Al1 Na1 O6 Pb1 Sn1 [R3, #146] / hybrid DFT (HSE06) / E$_{form}$: -1.80 eV atom⁻¹
Bi4 Pb4 Se5 Te5 [Pm, #6] / GFN1-xTB (tight binding) / lowest Γ-point phonon frequency excluding acoustic modes (imaginary reported as negative): 23.90 cm⁻¹
Co1 Cu2 [P$\bar{3}$m1, #164] / hybrid DFT (HSE06) / near-Fermi-level density of states (DOS, window half-width ≈ 0.2 eV): 0.311 states/eV per atom / degree of spin polarisation around E$_F$: -31.48 % / largest atomic spin magnetic moment: 2.083 μ_B
C$_{24}$H$_{18}$N$_6$ [P$\bar{1}$, #2] / r2SCAN+D3(BJ) (remark: doubtful: two programs disagree under rVV10) / unit cell dimension a: 6.767 Å [experimental value: a = 6.899, b = 8.655, c = 9.67 Å (single crystal, 298 K, single-crystal X-ray diffraction, on the paper's own axes)]
N2 Te1 Zr2 [P$\bar{3}$m1, #164], under uniaxial strain of +0.75% in the [11$\bar{2}$0] direction / hybrid DFT (HSE06) / calculated electronic band gap: 0.00 eV
F6 Sb1 Tl3 [R3, #146] / RS-DDH / calculated electronic band gap: 5.28 eV
Ca1 Fe1 O1 Te1 [P2$_1$/m, #11], ε$_{biax}$ = +2% in the (001) plane, all other strains zero / B3PW91 / net magnetization: 0.00 μ_B/atom
InVO4 [Cmcm], +1% biaxial strain in the (001) plane / hybrid DFT (HSE06) / volume: 13.8 Å³/atom [experimental value: unstrained InVO4 (Cmcm): volume 13.53 Å³/atom (diffraction)]
MgCu2O3 [Pmmn], +0.5% uniaxial strain along [100] / DFT (r2SCAN) / longest center-to-vertex distance in the Cu coordination polyhedron: 2.030 Å / mean lateral strain ε$_{lat}$: -0.167 %
ZnInGaSe3Te [P1], +2.4% uniaxial strain along [100], other dimensions held / DFT (r2SCAN) / hole effective mass m$_h$* harmonically averaged over directions: 0.344 mₑ / ΔE vs. the undeformed cell: 2.325 meV/atom / uniaxial normal stress (compression negative): 1.215 GPa
Br1 I5 Rb2 V1 [I4mm, #107] / hybrid DFT (HSE06) / net magnetization: 0.11 μ_B/atom
wurtzite cadmium(II) sulfide, wurtzite starting geometry / GW (G0W0 from PBE) / calculated minimum vertical band gap: 1.963 eV [experimental value: band gap 2.4 eV (bulk)]